Relaxed structures from a DFT study of vanadium (V, which isn't a vacancy) on W's site in WO3 (P21/c)

They can include metastable forms and reference structures, such as a clean host or a free molecule. Learned potentials proposed many of the starting structures, and made any amorphous part.

A periodic cell (O48VW15, charge -1), relaxed in r2SCAN with forces of up to 0.34 eV/Å left:
64
Lattice="0 -10.3897 0 10.5708 0 0.0118 5.0934 -5.1948 7.7434" pbc="T T T"
O 4 -6.822 0.059
O 9.163 -6.755 0.058
O 3.887 -1.575 0.063
O 9.275 -1.628 0.052
V 1.096 -9.077 1.633
O 7.733 -10.559 1.685
O 5.047 -10.188 1.684
O 10.33 -10.174 1.689
W 6.556 -9.186 1.671
O 2.447 -5.378 1.673
O 5.039 -5.011 1.709
O 10.339 -4.982 1.703
W 1.288 -3.994 1.665
W 6.437 -3.872 1.705
O 2.402 -10.526 1.834
O 7.726 -5.331 1.839
O 10.727 -7.573 2.069
O 5.433 -2.361 2.097
W 9.257 -11.774 2.22
W 3.762 -11.646 2.197
O 2.758 -7.988 2.175
O 8.062 -7.987 2.226
O 5.476 -7.598 2.206
W 3.912 -6.652 2.217
W 9.142 -6.523 2.215
O 2.779 -2.8 2.221
O 8.077 -2.755 2.191
O 10.777 -2.379 2.204
O 6.496 -9.451 3.844
O 11.703 -9.337 3.842
O 11.784 -4.25 3.85
O 3.929 -11.385 3.941
O 9.174 -11.376 3.938
O 3.867 -6.204 3.929
O 9.238 -6.206 3.949
O 6.445 -4.147 3.867
O 12.865 -12.794 5.542
W 6.456 -9.008 5.547
W 11.734 -9.01 5.542
O 7.578 -7.599 5.535
O 10.181 -13.235 5.579
O 7.576 -12.783 5.609
O 4.895 -8.044 5.573
O 12.856 -7.583 5.583
W 6.452 -3.817 5.588
W 11.742 -3.813 5.553
O 4.884 -13.226 5.674
O 10.156 -8.036 5.679
O 13.24 -10.204 5.982
O 5.355 -5.431 6.04
O 7.954 -5.021 5.997
W 9.138 -11.614 6.088
W 14.422 -11.605 6.088
O 5.36 -10.605 6.099
O 10.652 -10.624 6.055
O 7.966 -10.213 6.067
W 9.143 -6.425 6.091
W 14.41 -6.425 6.079
O 10.642 -5.411 6.108
O 13.245 -5.016 6.069
O 6.408 -14.04 7.743
O 11.706 -13.954 7.703
O 6.429 -8.762 7.697
O 11.712 -8.816 7.715

A periodic cell (O48VW15, charge +1), relaxed in r2SCAN with forces of up to 0.51 eV/Å left:
64
Lattice="0 -10.3897 0 10.5708 0 0.0118 5.0934 -5.1948 7.7434" pbc="T T T"
O 9.222 -6.829 0.028
O 3.953 -1.625 0.017
O 9.234 -1.62 0.04
O 3.945 -6.846 0.084
O 0.857 -8.041 0.779
O 2.423 -10.506 1.573
O 5.048 -10.186 1.635
W 6.567 -9.185 1.641
O 5.046 -4.981 1.607
O 10.338 -5.016 1.607
W 1.284 -4.018 1.638
W 6.442 -3.892 1.615
O 7.743 -10.585 1.717
O 2.47 -5.391 1.749
O 7.688 -5.375 1.674
O 10.365 -10.24 1.766
V 11.785 -9.353 1.993
O 5.542 -7.568 2.127
O 10.897 -7.526 2.051
W 9.083 -6.483 2.114
O 5.452 -2.355 2.131
O 10.745 -2.433 2.142
W 9.21 -11.832 2.229
W 3.883 -11.716 2.164
O 8.122 -8.005 2.177
W 3.932 -6.672 2.249
O 8.061 -2.836 2.185
O 2.772 -2.745 2.18
O 2.876 -8.052 2.385
O 6.461 -4.274 3.729
O 11.76 -9.484 3.848
O 6.479 -9.426 3.808
O 9.252 -6.201 3.839
O 11.749 -4.234 3.81
O 9.173 -11.454 3.943
O 3.869 -11.32 3.871
O 4.017 -6.155 3.948
W 6.436 -3.861 5.412
O 12.897 -12.815 5.496
W 6.489 -9.022 5.515
O 7.638 -7.627 5.486
O 12.912 -7.628 5.509
W 11.751 -3.822 5.516
O 4.926 -13.228 5.564
O 10.201 -13.226 5.605
O 7.568 -12.879 5.63
W 11.755 -8.99 5.573
O 4.96 -7.991 5.605
O 10.219 -8.012 5.563
O 5.327 -10.597 6.041
O 7.932 -10.274 6.017
O 7.922 -5.039 6.018
O 13.245 -5.049 6.001
W 9.148 -11.64 6.119
W 14.413 -11.617 6.061
O 10.616 -10.595 6.109
O 13.216 -10.239 6.054
W 9.133 -6.416 6.057
W 14.461 -6.404 6.086
O 10.629 -5.407 6.053
O 5.385 -5.325 6.188
O 11.713 -8.72 7.647
O 11.762 -13.993 7.673
O 6.492 -8.808 7.675

A periodic cell (O48VW15, charge +3), relaxed in r2SCAN with forces of up to 0.16 eV/Å left:
64
Lattice="0 -10.3897 0 10.5708 0 0.0118 5.0934 -5.1948 7.7434" pbc="T T T"
O 9.276 -6.81 0.018
O 3.796 -6.827 0.068
O 4.008 -1.578 0.053
O 9.142 -1.566 0.051
O 2.606 -8.933 1.1
O 2.363 -10.271 1.575
W 6.527 -9.147 1.633
O 7.679 -5.397 1.586
O 5.008 -4.929 1.622
W 1.227 -3.943 1.63
O 7.663 -10.577 1.741
O 4.993 -10.145 1.66
O 10.217 -10.11 1.669
O 2.416 -5.338 1.735
O 10.297 -4.977 1.661
W 6.584 -3.956 1.66
O 5.498 -7.493 2.045
O 8.101 -7.984 2.14
O 10.82 -7.56 2.081
W 4.001 -6.456 2.12
W 9.179 -6.54 2.146
O 2.701 -2.619 2.088
O 10.687 -2.339 2.097
W 3.998 -11.752 2.181
W 9.15 -11.778 2.218
V 11.456 -9.173 2.25
O 8.037 -2.839 2.24
O 5.462 -2.399 2.229
O 2.899 -8.168 2.322
O 6.492 -4.396 3.71
O 6.425 -9.311 3.782
O 11.718 -4.112 3.779
O 3.864 -11.354 3.886
O 9.165 -11.382 3.921
O 11.565 -9.553 3.916
O 3.899 -6.22 3.85
O 9.165 -6.185 3.854
W 6.573 -3.979 5.4
O 7.53 -12.856 5.528
O 12.88 -12.784 5.534
W 6.408 -8.953 5.5
O 7.576 -7.575 5.544
O 12.847 -7.621 5.505
W 11.691 -3.763 5.498
O 4.962 -13.271 5.635
O 10.153 -13.168 5.603
O 4.865 -7.961 5.591
O 10.175 -8.031 5.613
W 11.852 -9.076 5.739
O 13.189 -5.025 5.945
W 3.961 -11.78 6.018
O 5.293 -10.575 5.993
O 7.863 -10.232 5.975
O 13.181 -10.239 5.997
O 10.599 -5.378 5.996
O 7.911 -5.027 6.037
W 9.063 -11.587 6.096
W 9.217 -6.535 6.061
W 14.395 -6.367 6.095
O 5.326 -5.336 6.142
O 10.54 -10.574 6.213
O 11.716 -13.999 7.665
O 6.397 -8.788 7.662
O 11.721 -8.673 7.691

A periodic cell (O48VW15, atomic moments summing to 0.8 μB), relaxed in r2SCAN with forces of up to 0.22 eV/Å left:
64
Lattice="0 -10.3897 0 10.5708 0 0.0118 5.0934 -5.1948 7.7434" pbc="T T T"
O 3.919 -1.655 0.049
O 3.938 -6.871 0.053
O 9.208 -6.856 0.066
O 9.23 -1.67 0.051
O 5.157 -10.282 1.623
O 10.483 -10.307 1.632
V 1.269 -9.21 1.581
O 2.544 -5.225 1.65
O 5.138 -5.109 1.643
O 10.433 -5.097 1.629
W 1.241 -3.906 1.645
O 2.561 -10.426 1.712
O 7.86 -10.4 1.654
W 6.534 -9.079 1.657
O 7.848 -5.25 1.73
W 6.55 -3.982 1.661
W 3.922 -11.725 2.219
W 9.177 -11.7 2.22
O 2.636 -7.881 2.219
O 5.344 -7.677 2.211
O 10.661 -7.732 2.162
W 3.834 -6.565 2.214
W 9.271 -6.593 2.227
O 2.662 -2.659 2.248
O 7.955 -2.642 2.243
O 5.364 -2.471 2.17
O 10.648 -2.467 2.217
O 7.956 -7.866 2.264
O 6.487 -9.484 3.824
O 11.755 -9.475 3.849
O 6.468 -4.25 3.834
O 11.769 -4.283 3.83
O 3.961 -11.327 3.926
O 9.175 -11.283 3.922
O 9.282 -6.151 3.926
O 3.857 -6.118 3.912
O 10.204 -13.193 5.531
O 7.609 -12.824 5.525
O 12.905 -12.826 5.495
W 6.446 -9.003 5.51
W 11.758 -9.042 5.523
O 4.918 -8.006 5.525
O 7.616 -7.631 5.487
O 12.898 -7.627 5.514
W 6.476 -3.848 5.542
W 11.731 -3.806 5.517
O 4.93 -13.21 5.608
O 10.204 -8.016 5.598
O 13.22 -10.259 6.048
O 7.931 -5.068 6.022
W 9.111 -11.609 6.103
W 14.437 -11.636 6.107
O 5.336 -10.577 6.128
O 10.61 -10.597 6.11
O 7.921 -10.235 6.096
W 9.16 -6.449 6.087
W 14.386 -6.418 6.096
O 5.319 -5.404 6.079
O 10.619 -5.376 6.135
O 13.2 -5.038 6.1
O 6.443 -13.995 7.726
O 11.687 -13.86 7.701
O 11.726 -8.756 7.708
O 6.398 -8.674 7.692

A periodic cell (O48VW15, charge +2, atomic moments summing to 0.8 μB), relaxed in r2SCAN with forces of up to 0.22 eV/Å left:
64
Lattice="0 -10.3897 0 10.5708 0 0.0118 5.0934 -5.1948 7.7434" pbc="T T T"
O 3.991 -1.637 0.016
O 9.249 -1.607 0.037
O 3.93 -6.849 0.072
O 9.224 -6.824 0.056
O 0.813 -7.957 0.902
O 2.429 -10.564 1.579
O 5.056 -10.191 1.647
W 6.577 -9.186 1.641
O 7.612 -5.364 1.647
O 10.342 -5.048 1.626
O 5.006 -4.949 1.608
W 1.286 -4.019 1.644
W 6.38 -3.848 1.634
O 7.77 -10.579 1.718
O 2.46 -5.411 1.747
O 10.411 -10.212 1.755
V 11.845 -9.441 2.135
O 5.533 -7.566 2.1
O 10.847 -7.611 2.077
W 8.99 -6.398 2.115
O 10.762 -2.43 2.115
W 9.203 -11.853 2.206
W 3.882 -11.713 2.181
O 8.132 -7.989 2.175
W 3.921 -6.687 2.227
O 8.072 -2.855 2.173
O 2.806 -2.768 2.173
O 5.488 -2.317 2.18
O 2.843 -8.074 2.345
O 6.461 -4.274 3.713
O 6.487 -9.414 3.799
O 9.176 -6.135 3.843
O 11.758 -4.223 3.803
O 9.197 -11.458 3.916
O 3.86 -11.327 3.885
O 11.823 -9.593 3.894
O 4.004 -6.186 3.924
W 6.449 -3.864 5.402
O 12.914 -12.819 5.507
W 6.492 -9.028 5.51
O 10.234 -8.007 5.52
O 7.639 -7.629 5.503
O 12.915 -7.642 5.515
W 11.765 -3.825 5.514
O 4.948 -13.234 5.603
O 10.217 -13.221 5.604
O 7.582 -12.881 5.595
W 11.754 -8.984 5.649
O 4.958 -8.002 5.604
O 5.33 -10.604 6.038
O 7.932 -10.283 5.994
O 10.623 -5.404 6.034
O 13.249 -5.065 5.983
W 9.154 -11.647 6.106
W 14.414 -11.619 6.085
O 10.613 -10.589 6.129
O 13.222 -10.239 6.104
W 9.12 -6.403 6.06
W 14.484 -6.406 6.077
O 7.912 -5.027 6.061
O 5.394 -5.337 6.16
O 11.768 -14.012 7.672
O 6.489 -8.83 7.681
O 11.675 -8.678 7.655

A periodic cell (O48VW15, charge +3), relaxed in r2SCAN with forces of up to 0.36 eV/Å left:
64
Lattice="0 -10.3897 0 10.5708 0 0.0118 5.0934 -5.1948 7.7434" pbc="T T T"
O 3.986 -6.814 0.036
O 3.952 -1.641 0.036
O 9.225 -1.644 0.02
O 9.306 -6.881 0.076
O 1.991 -8.196 0.948
O 10.328 -10.189 1.571
W 6.414 -9.098 1.638
O 7.731 -5.35 1.565
O 5.069 -4.885 1.593
W 1.133 -3.88 1.639
W 6.723 -3.895 1.607
O 7.705 -10.555 1.693
O 5.01 -10.246 1.653
O 2.411 -5.39 1.661
O 10.325 -5.053 1.685
O 2.362 -10.623 1.769
O 2.683 -7.968 2.042
V 11.741 -9.49 2.13
O 5.301 -7.623 2.114
W 3.988 -6.231 2.103
O 10.707 -2.371 2.109
W 3.957 -11.853 2.225
W 9.122 -11.648 2.179
O 7.948 -7.949 2.164
W 9.24 -6.653 2.218
O 2.781 -2.838 2.159
O 5.501 -2.405 2.184
O 8.098 -2.794 2.252
O 10.679 -7.706 2.352
O 6.492 -4.32 3.703
O 6.45 -9.435 3.791
O 3.905 -6.097 3.847
O 11.759 -4.233 3.794
O 3.874 -11.425 3.921
O 9.193 -11.296 3.881
O 11.746 -9.612 3.904
O 9.078 -6.151 3.907
W 6.481 -3.868 5.378
O 10.274 -13.112 5.521
O 7.671 -12.915 5.516
W 6.455 -9.066 5.499
O 4.969 -7.937 5.53
O 7.65 -7.677 5.528
O 12.966 -7.691 5.451
W 11.752 -3.865 5.504
O 5.03 -13.183 5.625
O 12.97 -12.904 5.554
W 11.748 -8.982 5.627
O 10.272 -7.943 5.558
O 5.267 -10.542 6.04
O 7.862 -10.319 5.993
O 10.503 -5.325 6.029
O 13.135 -5.135 6.009
W 14.395 -11.652 6.118
W 9.161 -11.635 6.072
O 13.161 -10.31 6.123
W 9.059 -6.425 6.085
W 14.452 -6.433 6.068
O 5.295 -5.291 6.101
O 7.801 -5.056 6.148
O 10.556 -10.498 6.161
O 11.793 -8.627 7.647
O 11.649 -13.982 7.67
O 6.381 -8.782 7.666

A periodic cell (O48VW15, charge +1), relaxed in r2SCAN with forces of up to 0.27 eV/Å left:
64
Lattice="0 -10.3897 0 10.5708 0 0.0118 5.0934 -5.1948 7.7434" pbc="T T T"
O 4.044 -1.595 0.036
O 9.329 -1.521 0.049
O 9.388 -6.807 0.105
O 10.911 -9.495 0.685
O 7.722 -5.381 1.563
O 5.03 -4.983 1.637
W 6.582 -4.031 1.602
O 7.703 -10.563 1.683
O 5.057 -10.185 1.727
W 6.491 -9.03 1.664
O 2.426 -5.334 1.685
O 10.333 -4.955 1.748
W 1.178 -3.816 1.66
O 2.473 -10.569 1.759
O 10.269 -9.968 1.857
O 2.738 -8 2.033
V 1.487 -9.257 2.078
O 8.081 -7.975 2.145
O 5.418 -7.554 2.101
W 3.82 -6.46 2.119
O 2.83 -2.779 2.123
O 10.765 -2.292 2.104
W 4.037 -11.804 2.232
W 9.079 -11.715 2.157
O 8.112 -2.83 2.167
O 5.549 -2.392 2.197
W 9.316 -6.607 2.255
O 10.789 -7.53 2.426
O 6.542 -4.292 3.703
O 6.528 -9.364 3.806
O 11.834 -4.151 3.807
O 3.934 -11.439 3.95
O 9.175 -11.335 3.871
O 11.857 -9.526 3.909
O 3.821 -6.217 3.854
O 9.048 -6.11 3.943
W 6.499 -3.858 5.385
O 10.246 -13.161 5.53
O 7.631 -12.848 5.511
W 6.469 -9.011 5.522
O 10.229 -7.974 5.535
W 11.775 -3.8 5.525
O 12.953 -12.814 5.61
W 11.733 -8.973 5.615
O 4.914 -8.016 5.553
O 7.604 -7.581 5.589
O 12.911 -7.618 5.57
O 5.012 -13.258 5.665
O 5.384 -5.415 5.925
W 9.155 -11.607 6.041
O 5.389 -10.596 6.019
O 7.96 -10.222 6.001
O 10.602 -5.353 5.998
O 13.24 -5.048 6.012
W 14.446 -11.602 6.135
O 10.643 -10.574 6.092
O 13.273 -10.232 6.137
W 9.101 -6.371 6.078
W 14.454 -6.415 6.054
O 7.887 -4.967 6.21
O 11.673 -13.961 7.677
O 9.049 -12.01 7.746
O 6.379 -8.76 7.672
O 11.692 -8.707 7.652

A periodic cell (O120VW39, charge -1), relaxed in r2SCAN with forces of up to 0.21 eV/Å left:
160
Lattice="5.0934 -10.3897 7.7434 -10.3788 -5.1948 -7.7494 5.4774 -10.3897 -7.7316" pbc="T T T"
V -3.723 -14.382 -13.876
O -3.729 -14.621 -11.652
O -1.03 -16.549 -11.564
O -6.268 -11.374 -11.568
W -3.759 -14.199 -9.974
O -0.011 -18.39 -9.896
O -2.606 -17.981 -9.94
W 1.523 -14.188 -9.949
O -5.3 -13.201 -9.912
O -0.004 -13.197 -9.91
O -2.608 -12.787 -9.943
O -2.241 -20.586 -9.452
O -7.521 -10.199 -9.471
O -2.239 -10.182 -9.461
W -1.08 -21.985 -9.407
W -1.079 -16.786 -9.402
O -4.838 -15.791 -9.402
O 0.446 -15.791 -9.416
O -2.237 -15.388 -9.441
W -6.352 -11.601 -9.419
W -1.095 -11.593 -9.421
O -4.835 -10.592 -9.421
O 1.507 -19.144 -7.787
O -3.777 -13.95 -7.785
O 1.5 -13.945 -7.793
O -3.79 -8.759 -7.807
O -1.159 -22.385 -7.697
O -1.158 -17.192 -7.693
O -6.442 -12.002 -7.708
O -1.181 -11.983 -7.708
O 4.125 -12.012 -7.693
O -6.458 -6.819 -7.709
O -0.072 -20.573 -6.07
W 1.439 -19.556 -6.078
O -0.087 -15.364 -6.065
O 5.192 -15.358 -6.061
W -3.852 -14.363 -6.084
W 1.411 -14.32 -6.076
O -5.382 -10.188 -6.087
O -0.066 -10.176 -6.062
O 5.254 -10.191 -6.091
W 1.435 -9.155 -6.082
W -3.93 -9.093 -6.083
O -5.35 -4.999 -6.083
O 2.605 -20.947 -6.044
O -2.685 -15.755 -6.04
O 2.594 -15.719 -6.021
O -2.684 -10.519 -6.005
O 2.634 -10.527 -6.045
O -7.971 -5.362 -6.021
O 2.93 -23.579 -5.557
O 0.349 -23.211 -5.597
O 0.348 -17.964 -5.572
O -4.938 -12.774 -5.571
O 0.312 -12.755 -5.599
O 5.638 -12.768 -5.567
O -4.958 -7.575 -5.625
O 0.349 -7.571 -5.573
W -6.578 -6.495 -5.557
W -1.132 -22.187 -5.537
O -2.336 -18.343 -5.54
O 2.939 -18.338 -5.545
W -1.172 -16.954 -5.53
W 4.1 -16.94 -5.53
O -2.354 -13.155 -5.542
O 2.938 -13.124 -5.54
W -6.466 -11.784 -5.54
W -1.238 -11.722 -5.537
W 4.128 -11.747 -5.53
O -7.622 -7.99 -5.542
O 2.943 -7.953 -5.54
O -2.343 -7.947 -5.547
W -1.184 -6.567 -5.531
O 1.375 -19.79 -3.921
O -3.908 -14.602 -3.905
O 1.365 -14.584 -3.914
O 6.654 -14.604 -3.908
O -3.932 -9.392 -3.92
O 1.377 -9.402 -3.915
O -3.912 -4.217 -3.925
O 4.049 -21.772 -3.824
O -1.21 -16.54 -3.82
O 4.071 -16.543 -3.816
O -6.497 -11.364 -3.829
O -1.232 -11.359 -3.814
O 4.086 -11.341 -3.818
O -1.211 -6.154 -3.82
W 1.335 -19.38 -2.21
W 6.613 -19.387 -2.204
O -0.202 -18.388 -2.181
O 5.086 -18.385 -2.172
O -2.797 -17.982 -2.21
O 2.483 -17.976 -2.197
O 7.775 -17.99 -2.186
W -3.95 -14.201 -2.196
W 1.332 -14.181 -2.205
W 6.62 -14.186 -2.2
O -5.48 -13.203 -2.153
O -0.203 -13.195 -2.169
O 5.087 -13.193 -2.162
O -2.805 -12.794 -2.17
O 2.487 -12.785 -2.197
W -3.955 -8.991 -2.213
W 1.335 -8.989 -2.207
O -0.201 -7.998 -2.17
O -2.798 -7.594 -2.204
O 2.485 -7.59 -2.198
W 1.342 -3.802 -2.211
O -0.193 -2.81 -2.164
O -2.794 -2.404 -2.21
O 5.532 -20.984 -1.687
O 8.135 -20.591 -1.695
W -1.269 -16.789 -1.668
W 4.012 -16.783 -1.661
O -5.031 -15.797 -1.676
O 0.253 -15.788 -1.67
O 5.536 -15.785 -1.666
O -2.432 -15.389 -1.696
O 2.852 -15.386 -1.699
W -1.274 -11.589 -1.666
W 4.016 -11.587 -1.658
O -5.033 -10.596 -1.684
O 0.252 -10.596 -1.685
O -2.435 -10.192 -1.702
O 2.855 -10.191 -1.702
W -1.273 -6.394 -1.668
O 0.253 -5.398 -1.674
O -2.434 -4.999 -1.705
O 6.591 -19.143 -0.05
O 1.312 -13.947 -0.052
O 1.305 -8.767 -0.054
O 3.937 -17.2 0.044
O -3.974 -13.998 -0.004
O 6.614 -13.959 -0.049
O -1.342 -11.999 0.043
O 3.93 -12 0.049
O -1.358 -6.799 0.041
O 1.327 -3.568 -0.05
O 2.426 -15.738 1.696
O 7.71 -15.743 1.718
O 5.018 -15.373 1.668
W 1.233 -14.356 1.657
W 6.538 -14.373 1.663
O 2.407 -10.557 1.707
O -0.28 -10.187 1.67
O 5.007 -10.174 1.68
W 1.21 -9.184 1.657
O 2.392 -5.383 1.697
W 1.25 -3.977 1.659
O 2.758 -13.157 2.203
O 0.156 -12.782 2.161
O 5.442 -12.768 2.16
W -1.419 -11.831 2.198
W 3.916 -11.766 2.211
O 2.754 -7.969 2.196
O 0.144 -7.566 2.156
O 6.461 -14.595 3.822
O 1.179 -9.398 3.817
O 3.888 -11.358 3.924
W 3.82 -11.598 6.076

A periodic cell (O120VW39, charge +1), relaxed in r2SCAN with forces of up to 0.16 eV/Å left:
160
Lattice="5.0934 -10.3897 7.7434 -10.3788 -5.1948 -7.7494 5.4774 -10.3897 -7.7316" pbc="T T T"
V -3.683 -14.57 -13.48
O -1.041 -16.532 -11.572
O -3.749 -14.675 -11.624
O -6.174 -11.476 -11.62
O -2.579 -12.815 -9.968
O 0.028 -18.397 -9.904
O -2.583 -17.998 -9.928
W -3.728 -14.194 -9.892
W 1.54 -14.195 -9.936
O -5.259 -13.22 -9.872
O 0.024 -13.193 -9.895
O -2.22 -20.599 -9.479
O -7.502 -10.213 -9.548
W -1.061 -21.984 -9.411
W -1.055 -16.809 -9.4
O -4.841 -15.798 -9.374
O 0.46 -15.792 -9.427
O -2.229 -15.414 -9.426
W -6.347 -11.602 -9.425
W -1.05 -11.576 -9.402
O -4.828 -10.599 -9.426
O 0.474 -10.591 -9.38
O -2.233 -10.205 -9.431
O 1.556 -19.175 -7.766
O 1.516 -13.969 -7.772
O -3.721 -13.948 -7.83
O -3.771 -8.762 -7.779
O -1.193 -22.363 -7.686
O -1.11 -17.211 -7.691
O -6.457 -11.97 -7.713
O -1.143 -12.011 -7.697
O 4.134 -11.997 -7.657
O -6.418 -6.816 -7.69
O 1.056 -23.637 -6.942
O -0.057 -20.573 -6.075
W 1.468 -19.597 -6.061
O -2.672 -15.783 -6.068
O -0.083 -15.377 -6.053
O 5.209 -15.378 -6.067
W -3.818 -14.384 -6.124
W 1.434 -14.366 -6.064
O -5.362 -10.168 -6.056
W -3.84 -9.185 -6.072
W 1.443 -9.193 -6.064
O -7.981 -5.327 -6.149
O 2.623 -20.995 -5.997
O 2.592 -15.783 -6.027
O -2.68 -10.574 -6.038
O 2.597 -10.6 -6.016
O -0.087 -10.19 -6.038
O 5.227 -10.229 -5.969
O 0.499 -23.116 -5.73
W -1.313 -22.08 -5.608
O -2.29 -18.39 -5.56
O 0.393 -17.969 -5.551
O -2.313 -13.189 -5.561
O -4.893 -12.77 -5.629
O 0.364 -12.774 -5.556
O 5.625 -12.808 -5.556
O 2.991 -8.018 -5.554
O -7.629 -7.938 -5.56
O 0.373 -7.582 -5.567
O 2.996 -18.378 -5.526
W -1.136 -16.987 -5.525
W 4.094 -16.944 -5.518
O 2.952 -13.199 -5.519
W -6.431 -11.795 -5.535
W -1.168 -11.782 -5.516
W 4.111 -11.795 -5.491
O -2.322 -7.971 -5.524
O -4.93 -7.572 -5.545
W -6.44 -6.573 -5.543
W -1.163 -6.584 -5.521
O 3.056 -23.64 -5.341
O -3.905 -14.637 -3.985
O 1.39 -19.795 -3.906
O 1.371 -14.616 -3.904
O 6.653 -14.594 -3.908
O -3.883 -9.423 -3.909
O 1.377 -9.43 -3.905
O -3.89 -4.206 -3.911
O 4.136 -21.719 -3.782
O -1.227 -16.558 -3.819
O 4.075 -16.539 -3.812
O -6.435 -11.414 -3.814
O -1.236 -11.413 -3.8
O 4.076 -11.386 -3.782
O -1.18 -6.166 -3.814
W -3.952 -14.261 -2.293
W 1.343 -19.383 -2.197
W 6.632 -19.381 -2.194
O -0.186 -18.381 -2.163
O 5.106 -18.386 -2.157
O -2.785 -17.988 -2.181
O 2.509 -17.995 -2.185
O 7.802 -18.001 -2.182
W 1.347 -14.195 -2.197
W 6.627 -14.194 -2.199
O 2.497 -12.802 -2.195
W -3.917 -9.009 -2.202
W 1.349 -9.004 -2.201
O -0.173 -8.002 -2.16
O -2.761 -7.616 -2.191
O 2.518 -7.62 -2.217
W 1.337 -3.798 -2.202
O -2.764 -2.403 -2.173
O -5.447 -13.239 -2.1
O -0.191 -13.205 -2.145
O 5.102 -13.201 -2.132
O -2.815 -12.868 -2.085
O -0.179 -2.785 -2.129
O 8.155 -20.59 -1.673
W -1.271 -16.795 -1.65
O 0.236 -15.784 -1.669
O 5.547 -15.79 -1.662
O 2.853 -15.405 -1.689
O -5.019 -10.605 -1.663
O -2.436 -10.24 -1.689
O 2.845 -10.213 -1.677
W -1.251 -6.402 -1.655
O 0.274 -5.397 -1.674
O -2.416 -5.012 -1.691
W 4.025 -16.791 -1.642
O -5.007 -15.76 -1.596
O -2.471 -15.395 -1.635
W -1.26 -11.625 -1.616
W 4.021 -11.597 -1.632
O 0.239 -10.603 -1.65
O 6.608 -19.173 -0.027
O 1.346 -13.96 -0.039
O 6.634 -13.975 -0.036
O 1.324 -8.745 -0.041
O 1.354 -3.602 -0.047
O 3.95 -17.202 0.063
O -1.34 -12.031 0.094
O 3.912 -12.012 0.072
O -1.322 -6.812 0.052
O 5.031 -10.162 1.64
O 2.441 -15.745 1.726
O -0.26 -15.366 1.672
O 5.036 -15.363 1.676
W 1.252 -14.354 1.671
W 6.439 -14.225 1.69
O 2.415 -10.549 1.744
O -0.255 -10.163 1.665
W 1.179 -9.115 1.672
O 2.428 -5.373 1.745
W 1.257 -3.992 1.666
O 7.677 -15.769 1.815
O 5.473 -12.708 2.113
O 2.807 -13.164 2.243
O 0.236 -12.749 2.166
W 3.83 -11.684 2.216
O 2.799 -7.981 2.2
O 0.192 -7.544 2.178
W -1.382 -11.852 2.259
O 6.433 -14.544 3.821
O 1.193 -9.401 3.831
O 3.925 -11.325 3.934
W 3.822 -11.597 6.116
